Simulation summary

Calculations on monoclinic SnGe5Se6 in Pm (biaxially strained by +1% in the (001) plane) with HSE06 hybrid DFT yield a theoretical bandgap energy of 0.28 eV. With HSE06@PBE, we obtain for Ga3P2As in P3m1 (at 4 GPa) a theoretical bandgap energy of 1.92 eV. With DFT (PBEsol), we obtain for monoclinic WTi2SiO8 in Pm (at the lattice parameters of WHf2SiO8) a theoretical bandgap energy of 0.00 eV. Calculations on a two-dimensional (2D) nanosheet of BiSbI6 with r2SCAN meta-GGA yield a theoretical bandgap energy of 2.58 eV. With rSCAN, we obtain for Cr2AlAs in P21 (+1.5% biaxial strain in the (100) plane) a theoretical bandgap energy of 0.00 eV. With LAK, we obtain for orthorhombic VReIrPt in Pmm2 a theoretical bandgap energy of 0.00 eV. Calculations on cubic Ca2MgWO6 in Fm-3m with DFT (PBE) yield a theoretical bandgap energy of 2.80 eV. Calculations on monoclinic HfZrO4 in Pc (-4.5% biaxial strain parallel to (001), zero out-of-plane strain) with HSE06@PBE yield a theoretical bandgap energy of 6.10 eV. Calculations on tetragonal SbO2 in I41/amd with HSEsol yield a theoretical bandgap energy of 0.00 eV. When SbO2 (phase not stated) is measured, the optical gap is 2.95 eV (UV spectroscopy). With DFT (PBE), we obtain for antifluorite Na2Se (ε = +2% along [001], all other strain components zero) a theoretical bandgap energy of 1.96 eV. With HSE06 hybrid DFT, we obtain for orthorhombic Pb2ZrTiO6 in Amm2 a theoretical bandgap energy of 3.31 eV. With HSE06 hybrid DFT, we obtain for a two-dimensional (2D) nanosheet of SnSe2 (at the lattice parameters of PtSe2) a theoretical bandgap energy of 1.34 eV. Calculations on monoclinic Ge11Si3 in Cm with HSE06 hybrid DFT yield a theoretical bandgap energy of 0.98 eV. Calculations on monoclinic LaTaO4 in P2/c with HSE06@PBE yield a theoretical bandgap energy of 5.87 eV. Calculations on rhombohedral Ti2Nb2VN5 in R3m (biaxially strained by +1% in the (0001) plane) with DFT-LDA yield a theoretical bandgap energy of 0.00 eV. With r2SCAN meta-GGA, we obtain for tetragonal SnSi4Ge5 in I-4m2 (uniaxial strain ε = +1% along [001]) a theoretical bandgap energy of 0.47 eV. With DFT (PBEsol), we obtain for PbTiTa2Se8 in Cm a theoretical bandgap energy of 0.00 eV. With DFT (PBE), we obtain for hexagonal W3Ru3AlSi2 in P-62m a theoretical bandgap energy of 0.00 eV. With DFT (PBE), we obtain for trigonal Ga6P5As in P3m1 (+2% biaxial strain parallel to (0001), zero out-of-plane strain) a theoretical bandgap energy of 0.70 eV. With HSE06@PBE, we obtain for orthorhombic Mg2Zn3O5 in Imm2 (uniaxial strain ε = -4.5% along [100]) a theoretical bandgap energy of 3.30 eV. As measured, Zn0.6Mg0.4O (alloy, wurtzite, P63mc) has an optical gap of 4.35 eV (film, 298 K, direct-gap plot, excitonic edge, barrier layer, optical transmittance). Calculations on alpha-GaPO4 in P3121 with GLLB-SC yield a theoretical bandgap energy of 8.21 eV. As measured, it has a band gap of 7.1 eV. Calculations on rutile GeO2 in P42/mnm with DFT (PBE) yield a theoretical bandgap energy of 1.78 eV. Experiment gives it a band gap of 4.68 eV (rutile). With DFT (PBE), we obtain for monoclinic ZrGeSiO6 in P2 a theoretical bandgap energy of 4.31 eV. Calculations on hexagonal Ti2AlC in P63/mmc (at the lattice parameters of V2AlC) with BLYP yield a theoretical bandgap energy of 0.00 eV. In the lab, unstrained Ti2AlC (MAX phase, P63/mmc) shows a band gap of 0 eV (a metal, no gap). With DFT (PBE), we obtain for Pt4Pd in R-3m (+0.8% biaxial strain in the (0001) plane) a theoretical bandgap energy of 0.00 eV. With HSE06@PBE, we obtain for monoclinic SrLa2ZrO6 in P21/c a theoretical bandgap energy of 4.88 eV. Calculations on tetragonal AgZn2InS4 in I-42m with DFT (PBEsol) yield a theoretical bandgap energy of 0.99 eV. As measured, Ag0.5In0.5ZnS2 (alloy) has an optical gap of 1.95 eV (solid solution of ZnS and AgInS2). Calculations on tetragonal HfZrGe2O8 in I-4 (uniaxial strain ε = -1% along [110]) with HSE06@PBE yield a theoretical bandgap energy of 5.90 eV. With HSE06@PBE, we obtain for tetragonal Pb2SnZrO6 in P4/mmm a theoretical bandgap energy of 3.57 eV. Calculations on hexagonal GaAs in P63mc (at the lattice parameters of GaP) with DFT (PBEsol) yield a theoretical bandgap energy of 0.92 eV. As measured, unstrained GaAs (zincblende, F-43m) has a band gap of 1.42 eV (300 K, spectroscopic ellipsometry). Calculations on monoclinic VPtTe4 in P2/m (under 6 GPa pressure) with DFT (PBE) yield a theoretical bandgap energy of 0.00 eV. Calculations on AgBr in F-43m (+0.5% biaxial strain in the (001) plane) with GW (G₀W₀@PBE) yield a theoretical bandgap energy of 2.40 eV. In experiments on unstrained AgBr (NaCl structure, Fm-3m), the band gap is 2.6 eV (298 K).